DFT results

## CrSiTe₃, Cr_Si⁰ defect in a sheet, 30-atom cell
DFT-PBE results
remark: doubtful
ionization potential (IP): 5.1 eV

## GeCSi₁₀ (Cm)
GFN1-xTB (tight binding) results
B_0: 93 GPa

## (100) NbMnO₄ surface (I4̄m2), 7.9 Å film
DFT-PBE results
surface energy γ: 0.4 J m-2

## ordered GeS₀.₅Te₀.₅ (Cm), Hᵢ⁰ defect, 36-atom cell, from the pure elements
SevenNet-l3i5 (machine-learned potential) results
formation energy E_f: 0.5 eV

## (112̄0) Fe₃Mn surface (P6̄m2), 7.3 Å film
DFT-PBEsol results
remark: doubtful
mean nearest-neighbour distance: 2.334 angstrom
z_max − z_min of the slab's atomic positions: 5.930 angstrom
minimum atomic pair distance r_min: 2.289 angstrom

## WTi3Si2Ge2 (Pm), Zn substituting for Si (next to 6 Si, 5 Ti and 1 W), 1 in 8
r2SCAN+SOC results
average DOS within approximately ±0.4 eV of the Fermi level: 0.572 states/eV per atom

## ordered Hf₀.₅Zr₀.₅Se₂ (P2₁/m), 2D sheet, 2 layers
HSE06@PBE results
remark: doubtful: the step to a band edge, which was taken from another method's bands, may not hold here
EA: 4.7 eV

## AgCuBr₂ (P4̄m2)
DFT (LDA) results
shear modulus (VRH average): 6.99 GPa
Hill-averaged Young's modulus: 20.06 GPa
Poisson's ratio ν_H in the Hill approximation: 0.436
aggregate compressional wave velocity V_P: 3.269 km s⁻¹
polycrystalline shear wave velocity: 1.103 km s⁻¹
Θ_D (elastic): 129.6 K

## ZnGaInO₄ (R3m), V_Zn⁰ defect, 28-atom cell, from the pure elements
DFT-PBEsol results
formation energy E_f: 6.1 eV

## (112̄0) CuPt-ordered GaP₀.₅As₀.₅ surface, 9.8 Å film
PBEsol+D3(BJ) results
EA: 4.2 eV

## (101̄0) NiCuTe₂ surface (P3̄m1), 10.8 Å film
DFT-PBE results
work function Φ: 4.8 eV

## Ga₃ScO₆ (Cm)
DFT-PBE results
theoretical maximum bandgap in the neighbourhood of the Fermi energy: 2.587 eV
theoretical energy separation between the highest filled and lowest empty states: 2.587 eV

## (100) Sc₅YN₆ surface (C2/m), 13.8 Å film
DFT-PBE results
surface energy γ: 1.3 J m-2

## Ga₆PAs₂Sb₃ (Pm), V_Ga⁰ defect (site 4 of 6), 24-atom cell
PBE+D3 results
theoretical energy separation between the highest filled and lowest empty states: 0.000 eV

## TiSi (Cmmm)
DFT-PBEsol results
ΔH_f: -0.6 eV atom⁻¹
experimental value: TiSi (Pnma): formation enthalpy = -164.6 kJ/mol (298 K)

## PtAs2 (P-3m1)
DFT-PBEsol results
remark: doubtful: it includes the strain energy of another functional's geometry
ΔH_f: -0.2 eV atom⁻¹
experimental value: PtAs2 (Pa-3): formation enthalpy = -175.7 kJ/mol (powder, 298 K, torsion effusion decomposition pressures)

## ordered MoS₀.₅SeTe₀.₅ (P2₁/m), 2D sheet, 1 layer
HSE06@PBE results
remark: doubtful
EA: 3.4 eV

## (112̄0) WHfC surface (P3m1), 7.7 Å film
DFT-PBE results
work function Φ: 3.5 eV

## Sn2KCl5 (Fmmm, no. 69), substitutional Rb on the K site, 1 of 4 replaced
B3LYP results
theoretical maximum bandgap in the neighbourhood of the Fermi energy: 4.353 eV
theoretical energy separation between the highest filled and lowest empty states: 4.353 eV

## FeAsCl (Pmn21), (010) surface, 22.9 Å film
DFT-PBEsol results
remark: doubtful
mean nearest-neighbour distance: 2.233 angstrom
z_max − z_min of the slab's atomic positions: 21.93 angstrom
minimum atomic pair distance r_min: 2.156 angstrom

## Fe (Fm3̄m)
DFT-PBEsol results
remark: doubtful
atomic volume: 10 Å³ per atom
experimental value: volume = 11.58 Å³/atom (diffraction)

## V₃HfO₈ (Pmmm)
DFT-PBEsol results
lattice parameter along the a axis: 2.945 angstrom
b: 6.502 angstrom
c: 6.523 angstrom
mass per unit volume: 6.106 g/cm3
mean nearest-neighbour distance: 1.929 angstrom
V–neighbour distance averaged over the 6 closest atoms: 1.940 angstrom

## L12 PdAu3 (Pm-3m), (111) surface, 9.5 Å film
PET-OMAD-S (machine-learned potential) results
surface energy γ: 1.1 J m-2

## ordered ZnSi₀.₇₅Ge₀.₂₅N₂ (P1)
DFT-r2SCAN results
lattice parameter along the a axis: 5.066 angstrom
b: 5.289 angstrom
c: 6.303 angstrom